DFT results

Cd3ZnSe4 (P3m1) | PBEsol | atomic volume: 26.8 A^3/atom
delta3-MoN | r2SCAN | ρ_calc: 9.091 g/cc | mean nearest-neighbour distance: 2.142 Å | unit-cell parameter a: 5.734 Å | lattice parameter c: 5.642 Å | smallest separation between any molybdenum atom and another atom: 2.130 Å [expt.: a = 5.737, c = 5.619 Å (diffraction); MoN (phase not stated): density 9180 kg/m³]
BaSrNbTiO6 (Pmmm) | PBEsol | E_f: -3.15 eV per atom
SnPtMgLi (F-43m) | optB88-vdW | atomic volume: 17.3 A^3/atom [expt.: volume 16.36 Å³/atom (diffraction)]